Task: estimate the LAK result for Ga4SnS7 in #7.
Answer: average volume per atom 24.3 Å3/atom
In the lab, Ga4SnS7 (Pc) shows a volume of 22.91 Å³/atom (293 K, diffraction).

Q: What does DFT (r2SCAN) give for KCl (potassium chloride)?
A: The calculated minimum direct band gap is 5.84 eV.
When KCl (Fm-3m) is measured, the band gap is 8.7 eV (single crystal, direct).

Q: What does r2SCANh give for Cr5B3 in #140?
A: The a-axis length is 5.434 Å and the c lattice constant is 10.017 Å.
Measurements on it find a = 5.46 Å (Cr5B3 type).

Q: What does HISS give for orthorhombic SiP in Cmc21 (on the r2SCAN+rVV10 structure)?
A: The calculated minimum direct band gap is 2.29 eV.
In experiments on SiP (Cmc21), the band gap is 1.71 eV.

Q: What does r2SCAN+D3 give for Pb5(PO4)3Cl (lead chlorophosphate) in #176 (remark: of the electrons alone, at long wavelengths)?
A: The real part of the refractive index is 2.03 and the optical birefringence is 0.00154.
In the lab, it shows a refractive index of 2.058 (pyromorphite, at 589 nm) and a size of the birefringence of 0.01 (pyromorphite, at 589 nm, uniaxial negative).

Q: What does revPBE+D3 give for orpiment (arsenic trisulfide) in #14?
A: The vL is 3.92 km/s, the shear wave velocity is 2.46 km/s and the Debye temperature TD is 283 K.
Experiment gives As2S3 (amorphous) a longitudinal speed of sound of 2.6 km/s (298 K), a transverse speed of sound of 1.49 km/s (290 K) and a Debye temperature of 165 K (low-temperature limit).

Task: estimate the QSGW result for ZrSeS in P3m1 (on the r2SCAN+rVV10 structure).
Answer: calculated E_gap 1.77 eV
As measured, ZrSeS (P-3m1) has a band gap of 1.46 eV (single crystal, n-type, approximate).

Task: estimate the HSEsol result for jalpaite Ag3CuS2.
Answer: a-axis length 8.474 Å and c lattice constant 11.840 Å
Measurements on Ag3CuS2 (I41/amd) find a = 8.648 Å (jalpaite, tetragonal I4_1/amd).